Measurements on CdTe (F-43m) find a highest zone-centre phonon of 141 cm⁻¹ (Raman scattering). Within Stillinger-Weber (force field), wurtzite CdTe [P63mc, no. 186] (remark: without LO-TO splitting) is found to have a highest zone-center phonon of 204 cm⁻¹.

HfTaN2 [P-6m2, no. 187] (+1.5% uniaxial strain along [0001]) was studied in r2SCAN (remark: without LO-TO splitting), where its highest zone-center phonon equals 638 cm⁻¹.